Calculated properties

Q: What does WC give for PtAg in I4₁/amd?
A: The N(E) within ~0.2 eV of EF is 0.720 states/eV per atom and the Fermi velocity averaged over the Fermi surface is 3.277 10⁵ m/s.

Q: What does PET-OMat-S (machine-learned potential) give for TaRhAl₂ in P4/mmm?
A: The Hill-averaged shear modulus GH is 66.68 GPa, the Young's modulus (Voigt–Reuss–Hill average) is 176.8 GPa, the elastic stiffness c11 is 244.1 GPa, the elastic stiffness c12 is 157.0 GPa, the elastic stiffness c13 is 121.8 GPa and the elastic stiffness c33 is 237.7 GPa.

Task: estimate the GGA-PBEsol result for B2 CoAl in Pm-3m (+0.75% biaxial strain in the (111) plane).
Answer: room-temperature resistivity 3.9 μΩ·cm
Experimentally, unstrained CoAl (Pm-3m) has a resistivity of 14 μΩ cm (295 K).

Q: What does GGA-PBEsol give for TiSiC2 in P3m1?
A: The harmonic average of the effective mass of holes over crystal directions is 0.324 m₀, the Hill-averaged shear modulus GH is 77.87 GPa, the Young's modulus (Voigt–Reuss–Hill average) is 204.1 GPa, the elastic stiffness c11 is 347.9 GPa and the elastic stiffness c12 is 133.0 GPa.

Task: estimate the PET-OMat-S (machine-learned potential) result for rock-salt lanthanum monoantimonide.
Answer: volume 35.1 Å³/atom
Measurements on it find a volume of 34.35 Å³/atom (diffraction).

Task: estimate the GGA-PBEsol result for gray antimony (Sb) (at 2 GPa).
Answer: Hill-averaged shear modulus GH 31.86 GPa, Young's modulus (Voigt–Reuss–Hill average) 80.40 GPa, elastic stiffness c11 110.9 GPa, elastic stiffness c12 34.77 GPa, elastic stiffness c13 39.70 GPa and elastic stiffness c33 67.77 GPa
In experiments on Sb (R-3m) at ambient pressure, the shear modulus is 19 GPa, the Young's modulus is 77.911 GPa (wire), the C12 is 34.5 GPa (single crystal, 295 K) and the C13 is 26.4 GPa (single crystal, 298 K). In experiments on Sb (trigonal, R-3m) at ambient pressure, the C33 is 42.7 GPa (single crystal, 298 K, adiabatic). In experiments on Sb (α-As type, R-3m) at ambient pressure, the C11 is 101 GPa.

Task: estimate the GGA-PBEsol result for K₂CuP in Cmcm.
Answer: volume 25.4 Å³/atom

Q: What does GGA-PBE give for A15 trivanadium silicide in Pm3̄n (at 3 GPa)?
A: The N(E) within ~0.2 eV of EF is 1.508 states/eV per atom.

Q: What does PBEsol on HSE06 bands + SOC give for boron nitride in F4̄3m (+2.4% uniaxial strain along [001])?
A: The orientation-averaged electron mobility at 300 K is 1038 cm²/Vs, the electron mobility parallel to the applied stress at 300 K is 1319 cm²/Vs, the mean electron mobility transverse to the applied stress at 300 K is 897.5 cm²/Vs, the direction-averaged hole drift mobility at 300 K is 445.2 cm²/Vs, the longitudinal hole mobility μh (along the stress, T = 300 K) is 483.8 cm²/Vs and the mean hole mobility transverse to the applied stress at 300 K is 426.0 cm²/Vs.
As measured, unstrained BN (cubic, F-43m) has an electron mobility of 200 cm²/(V s) (300 K) and a hole mobility of 500 cm²/(V s) (300 K).

Task: estimate the GFN1-xTB (tight binding) result for InGa3As4 in P-4m2.
Answer: volume 24.3 Å³/atom

Q: What does BLYP give for TaRu₂Al in P4/mmm?
A: The N(E) within ~0.2 eV of EF is 0.136 states/eV per atom.

Q: What does PET-MAD-S 1.6 (machine-learned potential) give for MAX-phase Ti₂AlN (-2% biaxial strain in the (0001) plane)?
A: The strain energy is 8.681 meV per atom and the mean in-plane stress σ∥ (positive = tensile) is -5.409 GPa.

Task: estimate the GGA-PBEsol result for B4 zinc(II) oxide (at 12 GPa).
Answer: volume 11.0 Å³/atom
Measurements on ZnO (P63mc) at ambient pressure find a volume of 11.90 Å³/atom (293 K, diffraction).

Task: estimate the WC result for AlBAs₂ in P4̄m2 (+2% biaxial strain in the (001) plane).
Answer: harmonic average of the effective mass of holes over crystal directions 0.212 m₀

Q: What does PBE0 give for ceria (cerium(IV) oxide) (at 5 GPa)?
A: The calculated direct band gap is 4.614 eV.
Measurements on CeO2 (cubic fluorite, Fm-3m) at ambient pressure find a smallest direct gap of 3.27 eV (powder, UV-vis absorption).

Q: What does GGA-PBEsol give for LuTl₃ in Pm3̄m?
A: The Hill-averaged shear modulus GH is 16.78 GPa, the Young's modulus (Voigt–Reuss–Hill average) is 45.80 GPa, the elastic stiffness c11 is 71.80 GPa, the elastic stiffness c12 is 48.74 GPa, the elastic stiffness c44 is 21.58 GPa and the VRH Poisson's ratio is 0.365.

Q: What does revTPSS give for Ag₃Pt in Pm3̄m?
A: The N(E) within ~0.4 eV of EF is 0.300 states/eV per atom.

Task: estimate the GGA-PBEsol result for TaWMo₂ in Fm3̄m.
Answer: volume 15.9 Å³/atom

Q: What does GFN1-xTB (tight binding) give for zinc-blende cuprous chloride?
A: The harmonic average of the effective mass of holes over crystal directions is 2.398 m₀.
When it is measured, the hole mass is 2 m_e (experimental value from a literature table).

Q: What does GGA-PBEsol give for HfWVC₃ in P3m1?
A: The length of lattice vector a is 3.093 Å, the cell parameter along the c axis is 7.490 Å, the crystal density is 12.02 g cm⁻³ and the average nearest-neighbour interatomic distance is 2.152 Å.

Task: estimate the GGA-PBEsol result for WC-type tantalum mononitride (+4.5% uniaxial strain along [0001]).
Answer: volume 10.9 Å³/atom
When unstrained TaN (P-6m2) is measured, the volume is 10.78 Å³/atom (diffraction).

Task: estimate the GGA-PBEsol result for zinc-blende aluminium arsenide.
Answer: length of lattice vector a 5.681 Å, crystal density 3.691 g cm⁻³, average nearest-neighbour interatomic distance 2.460 Å, minimum distance from As to its nearest neighbors 2.460 Å and distance from As to its farthest first-shell neighbor 2.460 Å
Experiment gives AlAs (F-43m) a = 5.661 Å (zincblende, 298 K) and a density of 3.76 g/cm³ (zincblende).

Q: What does GGA-PBEsol give for LaZn in Pm3̄m?
A: The crystal density is 6.761 g cm⁻³, the average nearest-neighbour interatomic distance is 3.194 Å, the length of lattice vector a is 3.688 Å and the average nearest-neighbor distance at the 8-coordinate Zn site is 3.194 Å.
In the lab, it shows a = 3.75 Å (B2 (CsCl type)).

Task: estimate the rev-vdW-DF2 result for Si₂GeSn in Pmm2.
Answer: lowest zone-centre optic mode frequency (negative when imaginary) 74.80 cm⁻¹